First-principles data

Compound & Space group & System & Theory & Remark & Volume [Å³/atom] & experimental value \\
\hline
SnGeO4 & Pmn21 & +1% uniaxial strain along [100] & rigid-ion Morse (force field) & - & 11 & - \\
AlB2-type tantalum diboride & P6/mmm & - & r2SCAN & - & 9 & volume 8.81 Å³/atom (diffraction) \\
SnGe2SiO8 & Immm & +4.5% uniaxial strain along [001] & rigid-ion Morse (force field) & - & 10 & - \\
WZrS3Se & P3m1 & - & rev-vdW-DF2 & - & 21 & - \\
AuInCl4 & R-3m & - & PBE+D3(BJ) & - & 25 & - \\
hexagonal-diamond germanium & - & - & r2SCAN & - & 23 & Ge (Fd-3m): volume 22.64 Å³/atom (298 K, diffraction) \\
Mg2SnSiO6 & R3 & - & PBE & - & 10 & - \\
D019 Ti3Ga & P63/mmc & -0.75% uniaxial strain along [11-20] & r2SCAN+rVV10 & - & 16 & unstrained Ti3Ga (P63/mmc): volume 16.54 Å³/atom (diffraction) \\
Mg17Gd2Tc4 & I-42m & - & PBE+U & - & 22 & - \\
InAlSb2 & F-43m & - & PBEsol & - & 32 & - \\
murdochite-type Ni6MnO8 & Fm-3m & -1% uniaxial strain along [110] & PBE & not the ground state & 10 & unstrained Ni6MnO8 (Fm-3m): volume 9.60 Å³/atom (diffraction) \\
rhombohedral perovskite lanthanum aluminium oxide & - & - & PBE & - & 11 & volume 10.85 Å³/atom (diffraction) \\
Zn2SSe & R3m & - & SevenNet-l3i5+D3(BJ) (machine-learned potential) & - & 21 & - \\
Cu2PbSnTe4 & I-4 & +1.6% biaxial strain in the (100) plane & SevenNet-0 (machine-learned potential) & - & 34 & - \\
TiTaCo3Al3 & R-3m & - & r2SCAN & - & 13 & - \\
Ag3PSe3 & R3c & - & PBE & - & 25 & - \\